Compound; Space group; Case; Theory; Atomic volume [Å³/atom]; experiment
Cs2PbO3; Cmcm; -; r2SCAN+rVV10; 22.1; -
Na2CoH5; I4mm; -; r²SCAN; 10.6; -
BaPN₂I; C222₁; -; r2SCAN+rVV10; 20.5; -
B2 LiMg; Pm-3m; -; r²SCAN; 20.2; -
YbScAs; P-62m; no spin; r²SCAN; 22.0; -
Sr2CoGaO5; Cc; -; r²SCAN; 13.4; -
AuCu3-type Ga₃Sc; -; -; r²SCAN; 16.9; volume 17.17 Å³/atom (diffraction)
Cs3Rb2Na3Br8; Pmmm; -; r2SCAN+rVV10; 36.2; -